Relaxed structures from a DFT study of interstitial C in YF3 (Pnma)

They can include metastable forms and reference structures, such as a clean host or a free molecule. Learned potentials proposed many of the starting structures, and made any amorphous part.

A periodic cell (CF72Y24, charge -3, net moment 1 μB), relaxed in HSE06:
97
Lattice="6.3732 -6.8609 4.3766 -6.3732 -6.8609 -4.3766 6.3732 0 -8.7532" pbc="T T T"
F -0.111 -5.952 -10.798
Y 2.438 -8.629 -10.654
F 1.217 -7.371 -9.238
Y 1.043 -4.933 -9.064
Y 5.602 -1.678 -9.051
Y 5.613 -8.588 -9.01
F 3.324 -5.281 -9.019
F 3.405 -8.634 -8.395
F -0.972 -6.35 -8.3
F 5.335 -10.731 -8.22
F 5.424 -6.449 -8.162
F 5.39 -3.834 -8.187
F 2.118 -10.746 -7.179
F 2.123 -6.378 -7.12
F 8.558 -6.387 -7.144
F 2.191 -3.916 -7.139
F 8.564 -3.857 -7.107
F 0.06 -8.557 -6.994
F 6.546 -1.722 -6.962
F 6.514 -8.52 -6.945
Y 4.134 -11.97 -6.782
Y 4.023 -5.153 -6.83
C 8.364 -10.877 -6.68
Y 2.219 -8.48 -6.488
Y 8.754 -8.63 -6.257
F 6.239 -5.083 -6.185
F 4.121 -0.464 -6.054
F -2.076 -7.301 -5.99
F 4.18 -7.28 -6.032
F 4.193 -2.966 -6.033
F 3.843 -9.728 -5.917
F -0.237 -5.215 -5.919
F 5.844 -10.677 -5.775
F 1.075 -9.837 -4.967
F 7.364 -7.175 -4.981
F 1.096 -2.987 -4.96
F -5.278 -7.308 -4.935
F 1.088 -7.309 -4.901
F 9.391 -5.109 -4.865
F 7.425 -2.982 -4.927
F 3.1 -12.002 -4.782
F -3.269 -5.18 -4.794
Y 5.478 -8.649 -4.686
F 3.039 -5.136 -4.747
Y 5.548 -1.623 -4.734
Y -0.791 -8.574 -4.611
F 7.549 -9.456 -4.433
Y 0.92 -11.991 -4.1
F 11.564 -6.405 -4.06
Y 7.217 -5.138 -4.137
F -2.963 -8.672 -4.002
F 9.828 -8.532 -4.02
Y 0.84 -5.145 -4.046
F -0.987 -10.729 -3.858
F 5.303 -6.389 -3.86
F 5.34 -3.836 -3.868
F 3.469 -1.696 -3.88
F 3.452 -8.498 -3.773
F -1.005 -6.473 -3.753
F -0.98 -3.821 -3.779
F 5.424 -10.621 -3.525
F 2.224 -10.705 -2.751
F -4.056 -6.674 -2.843
F 8.538 -6.41 -2.795
F 2.225 -13.277 -2.727
F 2.169 -6.407 -2.693
F 2.191 -3.829 -2.728
F 0.231 -8.601 -2.582
F 0.269 -1.689 -2.62
F 6.4 -8.416 -2.456
Y -2.409 -5.079 -2.452
Y 4.062 -5.132 -2.477
Y 4.146 -12.003 -2.437
Y 8.635 -8.603 -2.118
F -0.066 -11.991 -1.871
Y 2.435 -1.704 -1.916
Y 2.419 -8.573 -1.849
F -0.052 -5.129 -1.77
F 6.259 -5.144 -1.799
F -2.046 -9.896 -1.674
F -2.046 -7.363 -1.612
F 4.247 -7.223 -1.578
F -1.967 -2.957 -1.638
F 4.299 -3.016 -1.64
F 4.23 -9.853 -1.512
F 1.08 -9.866 -0.539
F 1.088 -7.29 -0.534
F 7.538 -7.282 -0.538
F 1.107 -2.983 -0.539
F 3.08 -5.107 -0.405
Y 5.59 -8.552 -0.262
Y 0.869 -5.132 0.281
Y 0.935 -12.044 0.363
F 3.376 -8.524 0.396
F 5.421 -6.408 0.505
Y 4.09 -5.179 1.921
F 4.314 -7.325 2.595

A periodic cell (CF72Y24, charge -4), relaxed in HSE06 with forces of up to 0.10 eV/Å left:
97
Lattice="6.3732 -6.8609 4.3766 -6.3732 -6.8609 -4.3766 6.3732 0 -8.7532" pbc="T T T"
F -0.083 -5.993 -10.827
Y 2.45 -8.637 -10.644
F 1.222 -7.391 -9.211
Y 1.126 -4.901 -9.222
Y 5.615 -8.596 -8.995
F 3.386 -5.367 -8.988
Y 5.596 -1.641 -9.036
F 3.4 -8.626 -8.409
F -1.026 -6.362 -8.301
F 5.331 -10.716 -8.2
F 5.394 -3.835 -8.181
F 5.461 -6.457 -8.141
F 2.109 -10.755 -7.187
F 2.228 -3.894 -7.179
F 2.117 -6.36 -7.091
F 8.546 -6.373 -7.144
F 8.569 -3.849 -7.111
F 0.034 -8.554 -6.99
F 6.429 -8.542 -6.909
F 6.544 -1.733 -6.945
Y 4.133 -11.975 -6.782
Y 4.024 -5.15 -6.833
C 8.423 -10.911 -6.682
Y 2.192 -8.457 -6.524
Y 8.732 -8.762 -6.299
F 6.236 -5.069 -6.175
F 4.113 -0.469 -6.062
F 3.811 -9.676 -5.951
F -2.075 -7.306 -5.978
F 4.161 -7.254 -6.028
F 4.199 -2.962 -6.022
F -0.231 -5.207 -5.927
F 5.693 -10.785 -5.685
F 1.064 -9.838 -4.981
F 7.337 -7.189 -4.977
F 1.11 -2.988 -4.982
F -5.284 -7.299 -4.924
F 1.098 -7.315 -4.908
F 9.367 -5.098 -4.877
F 7.423 -2.986 -4.919
F 3.06 -11.994 -4.807
F -3.243 -5.199 -4.808
Y 5.449 -8.651 -4.697
F 3.042 -5.116 -4.745
Y 5.544 -1.609 -4.734
Y -0.789 -8.574 -4.607
F 7.494 -9.486 -4.46
Y 0.91 -11.986 -4.087
F 11.505 -6.391 -4.055
Y 7.213 -5.155 -4.142
Y 0.849 -5.146 -4.055
F -2.956 -8.689 -3.998
F 9.812 -8.569 -4.027
F -1.002 -10.729 -3.867
F 5.286 -6.383 -3.86
F 5.343 -3.833 -3.862
F 3.468 -1.696 -3.871
F 3.433 -8.478 -3.772
F -0.966 -6.486 -3.763
F -0.937 -3.816 -3.783
F 5.311 -10.523 -3.465
F 2.228 -10.697 -2.757
F -4.021 -6.711 -2.825
F 8.532 -6.423 -2.808
F 2.232 -13.274 -2.732
F 2.18 -6.401 -2.699
F 2.194 -3.816 -2.732
F 0.249 -8.609 -2.598
F 0.301 -1.662 -2.647
F 6.408 -8.4 -2.452
Y 4.062 -5.121 -2.475
Y 4.148 -11.999 -2.432
Y -2.365 -5.063 -2.407
Y 8.633 -8.605 -2.13
F -0.072 -11.989 -1.903
Y 2.432 -1.689 -1.9
Y 2.424 -8.563 -1.849
F 0.016 -5.131 -1.765
F 6.254 -5.148 -1.797
F -2.039 -9.916 -1.663
F -2.002 -7.401 -1.617
F 4.255 -7.218 -1.587
F 4.297 -3.015 -1.64
F -1.863 -2.933 -1.649
F 4.2 -9.846 -1.452
F 1.08 -9.847 -0.556
F 1.092 -7.297 -0.532
F 7.541 -7.275 -0.54
F 1.104 -2.968 -0.536
F 3.079 -5.107 -0.413
Y 5.594 -8.55 -0.261
Y 0.878 -5.125 0.288
Y 0.999 -11.965 0.439
F 3.377 -8.49 0.395
F 5.413 -6.41 0.49
Y 4.089 -5.203 1.933
F 4.317 -7.324 2.591

A periodic cell (CF72Y24, charge +4), relaxed in DD-RSH-CAM with forces of up to 0.13 eV/Å left:
97
Lattice="6.3732 -6.8609 4.3766 -6.3732 -6.8609 -4.3766 6.3732 0 -8.7532" pbc="T T T"
F 2.153 -6.29 -11.47
Y 2.427 -8.256 -10.706
F 0.958 -7.439 -9.255
F 3.067 -5.169 -9.137
Y 5.495 -8.659 -9.002
Y 5.575 -1.737 -8.969
Y 0.844 -5.132 -8.477
F 3.273 -8.6 -8.412
F 5.215 -10.805 -8.254
F 3.497 -1.958 -8.275
F -1.031 -6.39 -8.197
F 5.364 -13.305 -8.143
F 5.464 -6.448 -8.141
F 5.515 -4.015 -8.119
F 8.48 -6.317 -7.246
F 2.11 -11.135 -7.069
F 8.508 -10.659 -7.145
F 2.121 -6.449 -7.134
F 2.162 -3.909 -7.076
F 6.486 -8.647 -6.965
Y 3.957 -5.197 -6.956
F 6.725 -1.795 -7.026
F 0.206 -8.61 -6.914
F 8.065 -3.931 -6.928
Y 4.195 -12.069 -6.6
Y 8.696 -8.576 -6.325
Y 2.523 -1.84 -6.282
F 6.332 -11.972 -6.153
Y 2.348 -8.557 -6.25
F -0.123 -5.102 -6.231
F 4.173 -9.863 -6.08
F -2.139 -7.318 -6.093
F 4.234 -7.282 -6.091
F 4.354 -3.124 -5.923
F 4.372 -0.547 -5.898
F 6.594 -4.938 -5.799
C 7.682 -4.279 -5.731
F 8.6 -4.984 -5.165
F 7.342 -7.258 -4.964
F 7.536 -3.194 -5.038
F 0.982 -2.846 -5.018
F 1.069 -9.866 -4.924
F 7.451 -9.83 -4.896
F -5.333 -7.283 -4.906
F 1.042 -7.288 -4.902
F -3.35 -5.114 -4.782
F 3.005 -5.136 -4.795
F 3.112 -11.981 -4.667
Y 5.512 -8.63 -4.745
Y -0.851 -8.555 -4.646
Y 5.405 -1.73 -4.366
Y 0.809 -5.123 -4.213
F 3.311 -8.56 -4.052
Y 0.914 -11.915 -3.997
F -3.048 -8.562 -3.967
F 3.235 -1.75 -4.006
F 5.35 -10.709 -3.885
F -1.086 -6.387 -3.935
F -1.061 -3.834 -3.949
F -1.019 -10.697 -3.815
F 5.145 -6.507 -3.828
F 5.546 -3.982 -3.731
Y 7.085 -5.97 -3.093
F 9.071 -6.668 -3.04
F 2.057 -3.835 -2.776
F 2.138 -13.284 -2.739
F 2.182 -10.707 -2.675
F 6.698 -8.258 -2.75
F 0.106 -8.613 -2.615
F 2.033 -6.33 -2.636
Y 3.904 -5.064 -2.556
Y -2.372 -5.027 -2.577
F 0.157 -1.69 -2.625
Y 4.053 -11.989 -2.422
Y 2.328 -8.573 -1.996
F -0.224 -5.112 -1.992
Y 2.301 -1.681 -1.908
F -0.162 -12.009 -1.835
F -2.486 -10.022 -1.725
F 4.261 -9.775 -1.717
F -2.109 -2.958 -1.673
F 4.194 -2.943 -1.738
F -2.056 -7.245 -1.64
F 4.15 -7.237 -1.608
F 5.925 -5.138 -1.533
F 7.599 -6.899 -0.984
F 0.967 -9.884 -0.571
F 1.006 -7.415 -0.595
F 1.072 -3.04 -0.566
F 3.076 -4.995 -0.356
Y 5.467 -8.579 -0.258
Y 0.854 -5.281 -0.191
Y 0.814 -11.978 0.224
F 3.348 -8.547 0.432
F 5.488 -6.491 0.547
Y 4.151 -5.258 1.69
F 4.113 -7.196 2.813

A periodic cell (CF72Y24, charge +3, net moment 1 μB), relaxed in DD-RSH-CAM with forces of up to 0.12 eV/Å left:
97
Lattice="6.3732 -6.8609 4.3766 -6.3732 -6.8609 -4.3766 6.3732 0 -8.7532" pbc="T T T"
F 2.158 -6.284 -11.472
Y 2.457 -8.227 -10.685
F 0.973 -7.379 -9.28
F 3.028 -5.182 -9.147
Y 5.512 -8.631 -9.007
Y 5.539 -1.741 -8.967
Y 0.806 -5.126 -8.487
F 3.288 -8.531 -8.42
F 5.281 -10.758 -8.258
F -1.063 -6.4 -8.211
F 5.436 -3.974 -8.217
F 5.468 -6.414 -8.142
F 8.456 -6.284 -7.185
F 2.151 -10.814 -7.098
F 8.497 -10.666 -7.144
F 2.096 -6.442 -7.127
F 2.132 -3.895 -7.115
F 0.222 -8.621 -7.014
F 6.515 -8.599 -6.988
Y 3.911 -5.191 -6.976
F 8.149 -3.852 -7.039
F 6.679 -1.809 -6.953
Y 4.128 -12.026 -6.727
Y 2.345 -8.586 -6.259
Y 8.692 -8.564 -6.34
F 6.267 -11.989 -6.165
F -0.144 -5.137 -6.232
Y 2.399 -1.818 -6.235
F 4.228 -9.845 -6.061
F -2.141 -7.354 -6.072
F 4.23 -7.27 -6.073
F 6.452 -4.751 -6.09
F 4.295 -3.1 -5.977
F 4.331 -0.514 -5.974
C 7.609 -4.218 -5.926
F 7.566 -3.204 -5.113
F 7.368 -7.244 -4.952
F 1.008 -3.005 -4.96
F 1.013 -9.892 -4.932
F 7.416 -9.831 -4.922
F -5.331 -7.317 -4.868
F 1.024 -7.329 -4.917
F 3.03 -5.158 -4.801
F 9.31 -5.223 -4.792
F -3.346 -5.117 -4.774
F 3.043 -12.018 -4.748
Y 5.519 -8.605 -4.669
Y -0.858 -8.601 -4.629
Y 5.412 -1.676 -4.489
Y 0.825 -5.155 -4.211
Y 0.861 -12.025 -4.032
F -3.056 -8.574 -3.951
F 3.314 -8.564 -4.037
F 3.284 -1.768 -3.987
F 5.319 -10.722 -3.868
F 9.773 -8.636 -3.891
F -1.084 -6.404 -3.931
F -1.062 -3.832 -3.929
F -1.047 -10.765 -3.79
F 5.264 -6.447 -3.842
F 11.72 -6.431 -3.804
F 5.566 -3.934 -3.811
Y 7.22 -5.519 -3.585
F 2.155 -13.287 -2.689
F 2.157 -10.739 -2.722
F 6.612 -8.448 -2.658
F 2.071 -6.37 -2.661
F 2.111 -3.886 -2.737
F 0.1 -8.614 -2.598
F 8.714 -6.549 -2.582
Y -2.36 -5.019 -2.585
F 0.139 -1.721 -2.569
Y 3.967 -5.134 -2.493
Y 4.031 -12.004 -2.427
Y 2.338 -8.613 -1.981
F -0.197 -5.127 -2.009
Y 2.306 -1.71 -1.913
F -0.139 -12.045 -1.792
F -2.39 -9.885 -1.702
F 4.238 -9.809 -1.7
F 6.179 -5.269 -1.695
F 4.233 -3.006 -1.701
F 4.169 -7.263 -1.649
F -2.046 -7.187 -1.642
F -2.159 -2.99 -1.628
F 0.994 -9.883 -0.58
F 1.023 -7.402 -0.6
F 1.068 -3.042 -0.557
F 7.425 -7.312 -0.519
F 3.057 -5.041 -0.369
Y 5.521 -8.55 -0.273
Y 0.871 -5.274 -0.202
Y 0.826 -11.984 0.232
F 3.335 -8.556 0.408
F 5.337 -6.453 0.577
Y 4.115 -5.253 1.955
F 4.179 -7.318 2.766

A periodic cell (CF72Y24, charge +2), relaxed in DD-RSH-CAM with forces of up to 0.22 eV/Å left:
97
Lattice="6.3732 -6.8609 4.3766 -6.3732 -6.8609 -4.3766 6.3732 0 -8.7532" pbc="T T T"
F 1.903 -6.448 -11.464
Y 2.329 -8.612 -10.662
F 1.039 -7.285 -9.206
Y 5.534 -8.571 -9.016
F 2.907 -5.145 -8.959
Y 5.535 -1.72 -9.016
Y 0.692 -5.147 -8.413
F 3.355 -8.542 -8.318
F 5.408 -6.389 -8.318
F 5.408 -3.902 -8.318
F 5.352 -10.731 -8.207
F -1.109 -6.45 -8.158
F 2.169 -10.735 -7.108
F 8.277 -10.705 -7.087
F 8.584 -6.422 -7.117
F 8.583 -3.87 -7.118
F 0.163 -8.585 -6.951
F 6.559 -8.539 -6.998
F 6.559 -1.753 -6.999
Y 4.196 -5.147 -6.925
Y 4.044 -12.006 -6.796
F 2.131 -6.339 -6.833
F 2.131 -3.952 -6.832
Y 2.364 -8.626 -6.295
Y 8.7 -8.54 -6.287
Y 2.365 -1.665 -6.296
F -0.217 -5.145 -6.207
F 6.327 -5.146 -6.242
F 4.288 -7.31 -6.087
F 4.288 -2.982 -6.087
F 6.128 -12.007 -6.03
F 4.247 -9.855 -6.021
F 4.247 -0.437 -6.021
F -2.178 -7.278 -5.929
F 1.054 -9.866 -4.908
F 0.918 -7.324 -4.907
F 7.439 -7.299 -4.935
F 0.918 -2.967 -4.908
F 7.439 -2.993 -4.936
F 3.024 -12.007 -4.759
F 7.412 -9.868 -4.829
Y 1.52 -5.147 -4.815
F 3.618 -5.146 -4.821
F 9.425 -5.146 -4.791
Y -0.859 -8.68 -4.694
F -3.396 -5.146 -4.672
Y 5.543 -8.564 -4.637
Y 5.545 -1.728 -4.636
Y 0.854 -12.005 -4.131
Y 7.261 -5.145 -4.114
F 3.333 -8.575 -4.034
F 3.333 -1.717 -4.035
F 9.728 -8.61 -3.942
F -2.972 -8.548 -3.886
F -1.042 -10.743 -3.842
F 5.265 -10.703 -3.782
F 5.446 -6.457 -3.774
F 11.725 -6.422 -3.83
F 5.445 -3.834 -3.774
F -1.172 -6.196 -3.615
F -1.173 -4.096 -3.616
C -0.329 -5.145 -3.335
F 2.283 -6.396 -2.965
F 2.283 -3.895 -2.966
F 2.132 -13.291 -2.721
F 2.133 -10.723 -2.721
F 8.542 -6.418 -2.732
F 6.536 -8.567 -2.574
F 0.079 -8.495 -2.624
F 0.08 -1.797 -2.624
Y 3.959 -12.007 -2.442
Y 4.103 -5.146 -2.441
Y -2.842 -5.147 -2.256
Y 2.307 -8.534 -2.029
F -0.383 -5.145 -1.97
Y 2.31 -1.758 -2.028
F -0.145 -12.007 -1.836
F 6.248 -5.146 -1.75
F 4.181 -7.311 -1.652
F 4.181 -2.981 -1.652
F 4.195 -9.874 -1.553
F -2.129 -9.828 -1.615
F -2.296 -7.207 -1.594
F -2.297 -3.084 -1.594
F 1.075 -7.207 -0.657
F 1.074 -3.085 -0.657
F 1.018 -9.798 -0.608
F 1.018 -0.494 -0.609
F 7.427 -7.287 -0.531
F 3.042 -5.146 -0.44
Y 5.512 -8.474 -0.318
Y 0.767 -12.006 0.151
Y 0.969 -5.147 0.332
F 3.401 -8.605 0.491
F 5.332 -6.41 0.535
Y 4.066 -5.145 1.956
F 4.244 -7.325 2.761

A periodic cell (CF72Y24, charge +1, net moment 1 μB), relaxed in DD-RSH-CAM with forces of up to 0.11 eV/Å left:
97
Lattice="6.3732 -6.8609 4.3766 -6.3732 -6.8609 -4.3766 6.3732 0 -8.7532" pbc="T T T"
F 1.955 -6.513 -11.501
Y 2.312 -8.637 -10.647
F 4.103 -3.051 -10.304
F 1.026 -7.319 -9.266
F 2.961 -5.216 -9.137
Y 5.538 -8.589 -9.028
Y 5.515 -1.736 -9.01
Y 0.779 -5.159 -8.485
F 3.337 -8.579 -8.358
F 5.362 -6.415 -8.289
F 5.328 -10.741 -8.216
F -1.077 -6.433 -8.221
F 5.388 -3.88 -8.207
F 2.154 -10.757 -7.117
F 8.406 -10.782 -7.117
F 8.565 -6.439 -7.095
F 8.551 -3.891 -7.084
F 0.178 -8.572 -7.006
F 6.55 -8.573 -7.005
F 2.11 -6.387 -6.989
F 2.124 -3.933 -7.01
F 6.529 -1.763 -6.981
Y 4.082 -5.165 -6.93
Y 4.027 -12.024 -6.811
Y 2.335 -8.635 -6.333
Y 8.716 -8.603 -6.293
Y 2.355 -1.702 -6.304
F -0.189 -5.175 -6.239
F 6.274 -5.189 -6.22
F 6.169 -12.018 -6.132
F 4.246 -7.343 -6.086
F 4.221 -9.873 -6.02
F -2.191 -7.299 -6.021
F 4.228 -3.005 -6.038
F 4.24 -0.446 -6.042
F 0.939 -2.992 -4.963
F 1.025 -9.863 -4.919
F 7.403 -9.874 -4.898
F 1.043 -7.393 -4.929
F 7.422 -7.323 -4.939
F 3.366 -5.21 -4.862
F 7.41 -3.028 -4.929
F 3.026 -12.005 -4.765
F 9.41 -5.161 -4.787
F -3.382 -5.181 -4.727
Y 5.529 -8.579 -4.647
Y -0.885 -8.548 -4.588
Y 1.259 -5.233 -4.579
Y 5.524 -1.737 -4.636
Y 0.848 -11.976 -4.118
Y 7.234 -5.173 -4.116
F 3.365 -8.582 -3.961
F 3.329 -1.651 -4.033
F -3.052 -8.566 -3.92
F 9.717 -8.586 -3.935
F -1.037 -10.721 -3.803
F 5.303 -10.723 -3.816
F -1.093 -6.398 -3.827
F 5.391 -6.447 -3.81
F 11.696 -6.433 -3.844
F 5.389 -3.872 -3.805
F -1.154 -3.842 -3.502
F 2.478 -3.806 -2.961
F 2.2 -6.375 -2.838
C 0.013 -4.279 -2.838
F 2.125 -13.267 -2.729
F 2.158 -10.713 -2.719
F 8.531 -6.433 -2.739
F 0.138 -8.554 -2.561
F 6.522 -8.553 -2.589
F 0.132 -1.667 -2.65
Y 3.992 -12.024 -2.475
Y -2.649 -5.318 -2.51
Y 4.107 -5.129 -2.41
Y 2.338 -8.555 -1.951
Y 2.344 -1.746 -1.989
F -0.152 -12.012 -1.806
F 6.261 -5.158 -1.77
F 4.199 -7.298 -1.65
F -0.488 -4.959 -1.745
F -2.14 -9.864 -1.628
F -2.23 -7.314 -1.646
F 4.269 -2.955 -1.587
F 4.238 -9.892 -1.549
F 1.034 -9.833 -0.56
F 7.422 -7.277 -0.554
F 1.046 -7.225 -0.602
F 1.056 -3.07 -0.617
F 1.003 -0.485 -0.589
F 3.013 -5.137 -0.408
Y 5.534 -8.468 -0.319
Y 0.766 -12.024 0.203
F 3.367 -8.579 0.43
Y 0.911 -5.162 0.388
F 5.325 -6.385 0.513
Y 4.062 -5.157 1.953
F 4.237 -7.33 2.74

A periodic cell (CF72Y24), relaxed in DD-RSH-CAM with forces of up to 0.10 eV/Å left:
97
Lattice="6.3732 -6.8609 4.3766 -6.3732 -6.8609 -4.3766 6.3732 0 -8.7532" pbc="T T T"
F 2.171 -6.404 -11.462
Y 2.358 -8.565 -10.671
F 1.069 -7.294 -9.29
F 3.057 -5.147 -9.07
Y 5.544 -8.577 -9
Y 5.544 -1.716 -9
Y 0.89 -5.146 -8.454
Y 7.033 -12.007 -8.267
F 3.351 -8.579 -8.335
F -1.003 -6.439 -8.266
F 5.366 -6.424 -8.194
F 5.366 -3.87 -8.194
F 5.243 -10.71 -8.149
F 8.544 -10.751 -7.085
F 2.106 -10.73 -7.117
F 2.19 -6.427 -7.098
F 8.548 -6.43 -7.094
F 2.19 -3.867 -7.098
F 8.548 -3.863 -7.094
F 0.16 -8.564 -6.994
F 6.527 -8.601 -6.946
F 6.527 -1.692 -6.946
Y 3.936 -12.007 -6.823
Y 4.06 -5.146 -6.816
Y 2.342 -8.574 -6.317
Y 8.732 -8.59 -6.294
F -0.031 -5.147 -6.284
Y 2.343 -1.72 -6.317
F 6.237 -5.147 -6.159
F 6.177 -12.008 -6.146
F 4.18 -9.859 -5.995
F -2.163 -7.298 -5.996
F 4.242 -7.305 -6.018
F 4.242 -2.988 -6.018
F 4.18 -0.434 -5.995
F 1.017 -9.855 -4.952
F 7.442 -9.859 -4.914
F -5.366 -7.28 -4.868
F 1.072 -7.318 -4.948
F 7.412 -7.299 -4.932
F 1.073 -2.975 -4.948
F 7.412 -2.994 -4.932
F 2.995 -12.008 -4.826
F 3.061 -5.147 -4.787
F 9.389 -5.147 -4.756
Y 5.543 -8.567 -4.654
C -2.597 -5.146 -4.674
Y 5.543 -1.727 -4.654
Y -0.824 -8.58 -4.618
Y 0.89 -5.146 -4.168
Y 0.825 -12.007 -4.116
Y 7.196 -5.146 -4.125
F 9.724 -8.575 -3.958
F 5.371 -10.715 -3.889
F 3.376 -8.564 -3.946
F -2.997 -8.547 -3.938
F 3.376 -1.729 -3.946
F -1.022 -10.738 -3.79
F 5.34 -6.421 -3.82
F 11.616 -6.444 -3.772
F 5.34 -3.872 -3.82
F -0.855 -6.494 -3.702
F -0.854 -3.8 -3.701
F 2.157 -13.318 -2.82
F 2.157 -10.698 -2.82
F 2.165 -6.425 -2.748
F 8.479 -6.424 -2.741
F 2.165 -3.868 -2.748
Y 4.091 -12.007 -2.645
F 0.183 -8.623 -2.574
F 6.533 -8.59 -2.617
F 0.183 -1.67 -2.574
Y 4.028 -5.146 -2.432
Y -2.217 -5.146 -2.275
Y 2.343 -8.583 -1.926
Y 2.343 -1.711 -1.926
F 6.196 -5.147 -1.762
F -0.222 -12.008 -1.651
F -0.071 -5.147 -1.686
F 4.21 -9.856 -1.62
F -2.144 -9.846 -1.617
F -2.132 -7.316 -1.597
F 4.222 -7.301 -1.609
F -2.131 -2.977 -1.598
F 4.222 -2.992 -1.609
F 2.491 -12.008 -0.756
F 7.39 -7.299 -0.575
F 1.007 -9.874 -0.491
F 1.063 -7.321 -0.524
F 1.063 -2.973 -0.524
F 3.042 -5.147 -0.397
Y 5.548 -8.575 -0.241
Y 0.886 -5.146 0.301
F 3.376 -8.607 0.439
F 5.351 -6.417 0.587
Y 4.045 -5.146 1.97
F 4.229 -7.308 2.759

A periodic cell (CF72Y24, charge -1, net moment 1 μB), relaxed in DD-RSH-CAM with forces of up to 0.32 eV/Å left:
97
Lattice="6.3732 -6.8609 4.3766 -6.3732 -6.8609 -4.3766 6.3732 0 -8.7532" pbc="T T T"
F 2.161 -6.375 -11.52
Y 2.35 -8.53 -10.699
F 1.03 -7.229 -9.391
F 3.022 -5.106 -9.173
Y 5.533 -1.676 -9.054
Y 5.517 -8.534 -9.011
Y 0.837 -5.128 -8.496
F 3.357 -8.508 -8.333
F -1.081 -6.321 -8.284
F 5.347 -13.242 -8.217
F 5.338 -10.695 -8.21
F 5.316 -6.381 -8.209
F 5.332 -3.83 -8.222
F 2.396 -10.711 -7.202
F 8.522 -10.686 -7.107
F 2.147 -6.387 -7.121
F 8.525 -6.394 -7.133
F 2.106 -3.84 -7.138
F 8.524 -3.822 -7.144
C -0.01 -8.578 -6.961
F 6.533 -8.524 -6.978
F 6.539 -1.673 -7.039
F 0.267 -10.009 -6.926
Y 4.072 -11.97 -6.798
Y 4.015 -5.109 -6.817
Y 8.707 -8.523 -6.29
F 6.252 -11.954 -6.181
Y 2.332 -8.536 -6.238
F 6.236 -5.119 -6.202
F -0.172 -5.155 -6.143
F 4.144 -2.938 -6.135
F 4.169 -0.379 -6.078
F 4.287 -9.808 -5.962
F -2.219 -7.218 -5.98
F 4.219 -7.246 -5.995
F 1.002 -2.956 -4.95
F 7.389 -2.96 -5.004
F 7.407 -9.804 -4.93
F -5.339 -7.256 -4.95
F 7.405 -7.246 -4.926
F 9.349 -5.143 -4.877
F 3.013 -11.951 -4.775
F 1.136 -7.22 -4.762
F -3.341 -5.087 -4.768
F 2.949 -5.133 -4.835
Y 5.486 -1.665 -4.778
F 1.164 -9.806 -4.729
Y -0.805 -8.513 -4.626
Y 5.541 -8.521 -4.628
Y 0.841 -11.971 -4.087
Y 0.839 -5.103 -4.102
Y 7.197 -5.032 -4.1
F 5.121 -3.97 -4.075
F -3.045 -8.535 -3.963
F 9.695 -8.52 -4.01
F 3.295 -1.673 -4.033
F 3.396 -8.529 -3.903
F -1.024 -10.695 -3.831
F 5.365 -10.682 -3.791
F -1.039 -6.368 -3.816
F 5.344 -6.402 -3.815
F -1.042 -3.824 -3.814
F 2.139 -3.825 -2.764
F 2.138 -13.246 -2.747
F 2.167 -10.723 -2.658
F 2.165 -6.351 -2.671
F 8.49 -6.351 -2.742
F 6.514 -8.524 -2.591
F 0.15 -1.684 -2.595
F 0.154 -8.528 -2.527
Y -2.35 -5.101 -2.454
Y 4.035 -11.975 -2.443
Y 4.028 -5.109 -2.446
Y 8.666 -8.524 -1.961
Y 2.34 -8.539 -1.91
Y 2.361 -1.68 -1.947
F -0.165 -11.956 -1.778
F -0.17 -5.107 -1.77
F 6.152 -5.258 -1.708
F -2.162 -9.813 -1.637
F 4.231 -9.815 -1.617
F -2.157 -7.254 -1.645
F 4.207 -7.272 -1.61
F -2.158 -2.952 -1.645
F 4.162 -2.985 -1.621
F 1.031 -2.957 -0.572
F 1.036 -9.809 -0.522
F 1.028 -7.257 -0.527
F 7.404 -7.277 -0.534
F 3.025 -5.113 -0.392
Y 5.521 -8.531 -0.254
Y 0.851 -11.96 0.25
Y 0.833 -5.108 0.271
F 3.337 -8.544 0.423
F 5.338 -6.397 0.583
Y 4.014 -5.103 1.908
F 4.226 -7.264 2.723
